1. Zr2Ta2WC5 (space group C2/m), (100) surface, 9.2 Å film: HSE06 (remark: doubtful: it includes the strain energy of another functional's geometry) specific surface energy 3.40 J/m²
2. rubidium manganese fluoride (Rb2MnF5) (space group P4/mmm, tetragonal): r²SCAN+rVV10 highest spin moment of any atom 3.402 Bohr magnetons; vs experiment: ordered moment 3.3 μB (for Mn, give or take 0.1, by neutron diffraction, on a powder)
3. Cr4AlTe8 (space group F-43m), neutral Cr vacancy, 26-atom cell: HISS net spin magnetisation per cell 16.9 Bohr magnetons, highest spin moment of any atom 3.499 Bohr magnetons
4. Sc3Pd2 (space group P4/mbm), (100) surface, 10.9 Å film: MS1 E_vac − E_F 3.59 eV